We ran DFT (r2SCAN) on C15 LuNi$_{2}$ and found that its volume per atom is 14.3 A^3/atom. Experiment gives it a volume of 14.69 Å³/atom (diffraction). When Ba3Lu2O5Cl2 (I4/mmm) is calculated with DFT-PBE, the formation energy is -3.02 eV/atom. We ran DFT (r2SCAN) on CeFeSi (No. 129) (spin-unpolarized) and found that its formation energy is -0.45 eV/atom. When Ar$_{2}$K$_{2}$PtS$_{2}$ (No. 65) is calculated with hybrid DFT (HSE06), the calculated E$_{g}$^dir is 1.94 eV. When NH4CoF3 (I4/mcm) is calculated with r2SCAN+rVV10, the crystal density is 3.27 g/cm³, the energy relative to competing phases is -20 meV per atom and the cohesive energy E$_{c}$ is 3.83 eV/atom. We ran DFT (r2SCAN) on BaPb$_{2}$F$_{6}$ (No. 139) and found that its shear modulus G is 25 GPa and its modulus of elasticity in tension is 66 GPa. When brannerite-type UTi$_{2}$O$_{6}$ is calculated with r2SCAN+rVV10, the calculated E$_{g}$^dir is 0.59 eV. When SrCO$_{3}$ (No. 160) is calculated with an optimally tuned hybrid with spin-orbit coupling, the calculated band gap is 8.58 eV. When Rb$_{2}$MgH$_{4}$ (No. 62) is calculated with DFT (r2SCAN), the crystal density is 2.31 g/cm³, the energy relative to competing phases is 27 meV per atom and the cohesive energy E$_{c}$ is 2.09 eV/atom. When MnAl$_{2}$BO$_{6}$ (No. 4) is calculated with r2SCAN+U, the magnetization M is 0.00 μB/atom. We ran hybrid DFT (HSE06) on stannite Cu$_{2}$FeSnS$_{4}$ and found that its calculated band gap is 1.52 eV. Experiment gives it a band gap of 1.32 eV (tetragonal stannite, powder, UV-Vis-NIR absorption). When CsCrMo$_{2}$O$_{8}$ (No. 164) is calculated with DFT (r2SCAN), the crystal density is 3.75 g/cm³, the energy relative to competing phases is -24 meV per atom and the cohesive energy E$_{c}$ is 5.45 eV/atom. When Rb$_{3}$PbSb$_{3}$ (No. 8) is calculated with r2SCAN+rVV10, the volume per atom is 41.1 A^3/atom. We ran r2SCAN+rVV10 on K4CuInTe4 (I222) and found that its shear modulus G is 7.8 GPa and its modulus of elasticity in tension is 20.8 GPa. We ran DFT (r2SCAN) on Cu$_{5}$Co$_{3}$Mn$_{2}$S$_{8}$ (No. 121) and found that its volume per atom is 17.1 A^3/atom. When Cs2Zn3O4 (Ibam) is calculated with hybrid DFT (HSE06), the magnetization M is 0.00 μB/atom. When Ca$_{2}$YSbO$_{6}$ (No. 148) is calculated with hybrid DFT (HSE06), the formation energy is -2.74 eV/atom. When CuInP$_{2}$Se$_{6}$ (No. 163) is calculated with r2SCAN+rVV10, the crystal density is 5.07 g/cm³, the energy relative to competing phases is 13 meV per atom and the cohesive energy E$_{c}$ is 3.30 eV/atom. When KAl$_{2}$H$_{7}$ (No. 2) is calculated with DFT (r2SCAN), the crystal density is 1.48 g/cm³ and the cohesive energy E$_{c}$ is 2.62 eV/atom. We ran r2SCAN+rVV10 on Y$_{5}$Si$_{3}$Te$_{12}$ (No. 10) and found that its crystal density is 5.07 g/cm³, its energy relative to competing phases is 6 meV per atom and its cohesive energy E$_{c}$ is 4.40 eV/atom. When RhTeCl (No. 11) is calculated with r2SCAN+rVV10, the magnetization M is 0.00 μB/atom. When SrCdO2 (R-3m) is calculated with DFT (r2SCAN), the formation energy is -2.10 eV/atom. We ran DFT (r2SCAN) on MnZnSi$_{2}$As$_{4}$ (No. 26) and found that its volume per atom is 21.9 A^3/atom. When layered LiCrO$_{2}$ is calculated with hybrid DFT (HSE06), the magnetization M is 0.00 μB/atom.